Co₃Ir₇(112̄) surface (space group C2/m) by RPBE => adsorption energy of H by RPBE -0.394 eV
In₄GeSe₄(201) surface (space group Pa3̄) by r2SCAN+rVV10 => surface energy 0.69 J/m²
LaAl3 (space group Pm-3m) by DFT (r2SCAN) => volume 21.9 Å³ per atom
Cd₂SnSe₄ (space group I4̄) by r2SCAN+rVV10 => formation energy -0.59 eV per atom
FeIn₃Al₈Sb₁₂ (space group P1) by r2SCAN+rVV10 => bulk modulus 54 GPa
ScOsP (space group Ima2) by hybrid DFT (HSE06) => theoretical band gap 0.00 eV
NiPt₃Si₄(012) surface (space group P2₁/m), spin polarization neglected by DFT (r2SCAN) => surface energy 1.30 J/m²
CaScBi(112) surface (space group I4/mmm) by r2SCAN+rVV10 => work function 3.29 eV
BiNb15N20 (space group Cm) by DFT (r2SCAN) => density 7.46 g/cm³, energy above competing phases 153 meV/atom, cohesive energy 6.43 eV/atom, states at Fermi level 0.17 per eV per atom
Ni₃Zn (space group I4/mmm) by DFT (r2SCAN) => shear modulus 80 GPa, Young's modulus 211 GPa
Zn₁₂TiSi₅O₂₄ (space group P1) by r2SCANh => theoretical band gap 4.50 eV
ThZn₂(101̄1) surface (space group P6/mmm) by r2SCAN+rVV10 => work function 3.45 eV
Fe₃Al₂Si₃ (space group P1̄) by the RPA on the volume (on r2SCAN's orbitals) => volume by the RPA 12.39 Å³ per atom [observed: volume 12.54 Å³/atom (293 K, diffraction)]
BeSiSb₂ (space group I4̄2d), spin polarization neglected by r2SCAN+rVV10 => formation energy 0.04 eV per atom
ZrTi₂Ni₉ (space group R3̄m) by DFT (r2SCAN) => volume 11.9 Å³ per atom
PrAsO₃ (space group P2₁/m) by DFT (r2SCAN) => density 6.34 g/cm³, energy above competing phases -38 meV/atom
Ba₂La₄CuPtO₁₀ (space group Cmmm) by DFT (r2SCAN) (remark: the magnetic order is undecided) => net magnetic moment 0.06 μB per atom
Sr₈Ca₁₅MnSb₁₆ (space group Cm) by HSEsol => net magnetic moment 0.12 μB per atom
ZnInAsSe(112̄0) surface (space group R3m) by r2SCAN+rVV10 => semilocal electron affinity 4.43 eV, semilocal ionisation energy 5.12 eV
Sc₂TiN₃ (space group P3̄m1) by DFT (r2SCAN) => net magnetic moment 0.00 μB per atom
RbGdPdO₃ (space group C2/m) by r2SCAN+rVV10 => density 7.01 g/cm³, energy above competing phases -1 meV/atom, cohesive energy 5.20 eV/atom
AgAu5Al (space group P4/mmm) by DFT (r2SCAN) => formation energy -0.17 eV per atom
Sc₂CoSi₂ (space group C2/m) by DFT (r2SCAN) => elongation of the equilibrium shape 1.19, flatness of the equilibrium shape 1.152, share of the equilibrium shape on its main form of face 22 %, mean surface energy of the equilibrium shape 1.64 J/m², formation energy of a 5 nm particle -0.605 eV per atom, sphericity of the equilibrium shape 0.92
Ge₃Te₄ (space group R3̄m) by RPBE (remark: on (0001)) => double layer's capacitance in RPBE 13.3 μF/cm², potential of zero charge in RPBE -0.05 V
Ga₂Ti₂O₇(001) surface (space group P2/m) by DFT (r2SCAN) => surface energy 0.87 J/m²
Cu₂InAlSe₄ (space group I4̄) by DFT (r2SCAN) => formation energy -0.66 eV per atom
Al17O21N3 (space group P1), Mn on Al's site by r2SCAN, against HSE06's band edges => defect's donor level, below the conduction-band bottom 3.73 eV, defect's acceptor level, above the valence-band top 3.92 eV, defect's deepest level, from the nearer band edge 2.14 eV, peak of the defect's emission 2.38 eV, defect's classical barrier to capture 1.05 eV
pyrophanite (manganese titanate) (space group R3̄) by hybrid DFT (HSE06) => net magnetic moment 0.00 μB per atom
Bi₂NiO₆(110) surface (space group P4₂/mnm), on: cation, u: Ni 6 by r2SCAN+U with 6 eV on Ni (remark: with the H2O split) => adsorption energy of H2O on a metal or metalloid ion -1.94 eV, adsorption energy of CO on a metal or metalloid ion less that of H2O 1.54 eV
orthorhombic chromium vanadate(010) surface, on: cation by r2SCAN+U => adsorption energy of CO on a metal or metalloid ion -0.58 eV, adsorption energy of H2O on a metal or metalloid ion -1.03 eV, adsorption energy of CO on a metal or metalloid ion less that of H2O 0.45 eV
kesterite Ag2ZnGeS4 (space group I-4) by hybrid DFT (HSE06) => theoretical least direct gap 2.16 eV, theoretical band gap with spin-orbit coupling 2.15 eV [observed: Ag2ZnGeS4 (phase not stated): band gap 2.5 eV (powder); Ag2ZnGeS4 (tetragonal, I-42m): band gap 2.5 eV]
Zr₃GaC(130) surface (space group Cmcm) by DFT (r2SCAN) => surface energy 1.86 J/m²